crystal & space group & system & measured & functional & remark & top optical phonon [cm-1] \\
\hline
tetragonal GaN$_{5}$Sc$_{4}$ & I4/m, no. 87 & - & - & SevenNet-l3i5 (machine-learned potential) & without LO-TO splitting & 571 \\
hexagonal GeWZr & P$\bar{6}$2m, no. 189 & - & - & GGA-PBEsol & without LO-TO splitting & 285 \\
rhombohedral AgCuSr$_{2}$ & R3m, no. 160 & - & - & GGA-PBEsol & without LO-TO splitting & 175 \\
rhombohedral Cs$_{4}$HgP$_{2}$ & R$\bar{3}$m, no. 166 & - & - & PET-OMAD-S (machine-learned potential) & without LO-TO splitting & 322 \\
tetragonal As$_{4}$BeMgSn$_{2}$ & I$\bar{4}$, no. 82 & - & - & PET-OMAD-S (machine-learned potential) & without LO-TO splitting & 494 \\
epsilon-FeSi-type NiSi & - & - & NiSi (Pnma): highest zone-centre phonon = 398 cm⁻¹ (film, Raman scattering at room temperature) & GGA-PBEsol & without LO-TO splitting & 384 \\
tetragonal Ge$_{2}$W & I4/mmm, no. 139 & - & - & HSE & without LO-TO splitting & 283 \\
rhombohedral AlMg$_{2}$Zn$_{3}$ & R$\bar{3}$m, no. 166 & -1.6% biaxial strain in the (0001) plane & - & r²SCAN & without LO-TO splitting & 346 \\
γ′-Ni$_{3}$Ti & - & - & - & HSE & without LO-TO splitting & 275 \\
rhombohedral BeCd$_{3}$S$_{3}$Te & R3m, no. 160 & - & - & r²SCAN & without LO-TO splitting & 444 \\
cubic Cu$_{3}$NiP$_{4}$Ru$_{4}$ & P$\bar{4}$3m, no. 215 & on the lattice of Ru4NiPd3P4 & - & SevenNet-0 (machine-learned potential) & without LO-TO splitting & 310 \\
Ni2AuZn3 & P4/mmm & on the lattice of Ni2AuCu3 & - & MACE-MPA-0 (machine-learned potential) & without LO-TO splitting & 232 \\
orthorhombic AlF$_{5}$Fe & Immm, no. 71 & - & - & HSE & without LO-TO splitting & 685 \\
monoclinic In$_{4}$PSb$_{3}$ & Cm, no. 8 & - & - & BEEF-vdW & without LO-TO splitting & 260 \\
rhombohedral Al$_{2}$CaZn & R$\bar{3}$m, no. 166 & - & - & HSE & without LO-TO splitting & 275 \\
Cd4S3Te & Cm & -1.5% uniaxial strain along [100], other dimensions held & - & PET-OMAD-S (machine-learned potential) & without LO-TO splitting & 285 \\
tetragonal LaNaO$_{4}$V & P4/nmm, no. 129 & - & - & SevenNet-0 (machine-learned potential) & not the ground state; without LO-TO splitting & 872 \\
orthorhombic BCr & - & +0.75% shear strain between [001] and [010] & - & HSE & without LO-TO splitting & 845 \\
K2GeCl6 & I4/m & +1.5% shear strain between [100] and [001] & - & GGA-PBEsol & without LO-TO splitting & 306 \\
monoclinic PbS$_{4}$Sn$_{2}$Zn & Cm, no. 8 & -3% biaxial strain in the (100) plane & - & GGA-PBEsol & without LO-TO splitting & 316 \\
hexagonal BiPSc$_{2}$ & P6$_{3}$/mmc, no. 194 & at 1 GPa & - & r²SCAN & without LO-TO splitting & 305 \\
tetragonal Ag$_{2}$Al$_{2}$La & I4/mmm, no. 139 & - & - & vdW-DF3-opt2 & without LO-TO splitting & 344 \\
InGaAl4P2Sb4 & Cm & - & - & r²SCAN & without LO-TO splitting & 427 \\
1T-NbSe$_{2}$ & - & - & - & rVV10 & without LO-TO splitting & 289 \\